With DFT (PBEsol), we obtain for rhombohedral perovskite potassium niobium oxide a V/N of 12.8 Å³ per atom. Measurements on KNbO3 (P4mm) find a volume of 12.98 Å³/atom (diffraction). With r2SCAN+D3(BJ)+SOC, we obtain for monoclinic As1 Sb3 Sn2 Zn2 [C2] a V/N of 29.4 Å³ per atom. With DFT (PBEsol), we obtain for MnPd5 [Cmmm] a V/N of 14.4 Å³ per atom. Calculations on trigonal C1 Hf4 Mg2 N1 [P-3m1] with SCAN yield a V/N of 17.4 Å³ per atom. Calculations on rhombohedral Mg1 Rh5 [R32] (external pressure of 6 GPa) with PET-OMAD-S (machine-learned potential) yield a V/N of 13.4 Å³ per atom. With DFT-LDA, we obtain for orthorhombic tantalum monoboride (TaB) [Cmcm] a V/N of 10.9 Å³ per atom. Experiment gives it a volume of 11.21 Å³/atom (diffraction). Calculations on scheelite-type lutetium orthovanadate (external pressure of 20 GPa) with HSE12s yield a V/N of 10.2 Å³ per atom. As measured, LuVO4 (I41/amd) at ambient pressure has a volume of 12.80 Å³/atom (298 K, diffraction). With r2SCAN meta-GGA, we obtain for tetragonal Sc1 Se2 Zn1 [P4/mmm] a V/N of 20.3 Å³ per atom. With r2SCAN meta-GGA, we obtain for post-perovskite calcium tin oxide ([100] axis strained uniaxially by +1%) a V/N of 12.3 Å³ per atom. In the lab, unstrained CaSnO3 (Pm-3m) shows a volume of 10.97 Å³/atom (diffraction). Calculations on rhombohedral Al4 As4 Ga3 P3 [R3m] with GFN1-xTB (tight binding) yield a V/N of 22.2 Å³ per atom. With HSEsol, we obtain for rhombohedral Al2 N1 P1 [R3m] (biaxial ε∥ = -3%, (0001) plane) a V/N of 14.1 Å³ per atom. With HSE12s, we obtain for Cu3Au-type MnNi3 (biaxial ε∥ = +0.8%, (001) plane) (remark: doubtful: the cell isn't fully relaxed) a V/N of 12.5 Å³ per atom. Measurements on unstrained MnNi3 (Pm-3m) find a volume of 11.60 Å³/atom (diffraction).